| compound | space group | system | theory | V/N [Å3/atom] | observed |
|---|---|---|---|---|---|
| InAg | P63/mmc | - | rev-vdW-DF2 | 23.4 | - |
| CdZnHg4Se4Te2 | Cm, monoclinic | P = 4 GPa | r2SCAN | 28.1 | - |
| AlAu | P-6m2, hexagonal | (3+3) SL | CHGNet 0.3.0 (machine-learned potential) | 17.5 | - |
| Na2MgHgF6 | R3, rhombohedral | uniaxially strained by -0.5% along [1-100] | PET-MAD-S 1.6 (machine-learned potential) | 13.3 | - |
| La2AlInO6 | P21/c | - | PBEsol | 12.4 | - |
| TiCrMo | Imma | - | HSE06 | 14.8 | - |
| wurtzite magnesium telluride | - | - | vdW-DF3-opt2 | 33.8 | volume 33.00 Å³/atom (diffraction) |
| FeB-type hafnium monosilicide | - | - | PET-OMAD-S (machine-learned potential) | 16.7 | volume 16.97 Å³/atom (diffraction) |
| Y3ScO | Pm-3m, cubic | - | LDA | 21.3 | - |
| Cd6HgTe7 | R3m | - | PBEsol | 34.2 | - |
| SnGe3C2 | P3m1 | at 2.5 GPa | LDA | 16.3 | - |
| Heusler HfCo2Ga | - | uniaxially strained by -2% along [111] | r2SCAN | 13.3 | - |
| HgIn2TeSe3 | Cm | - | AM05 | 30.8 | - |
| calcium hexafluorosilicate (CaSiF6) | R-3, rhombohedral | - | PBEsol | 14.5 | - |
| Ca3CdO4 | Pmmm, orthorhombic | - | PBEsol | 13.3 | - |
| RhGaS | Pmn21, orthorhombic | uniaxially strained by -2% along [010] | PET-MAD-S 1.6 (machine-learned potential) | 16.3 | - |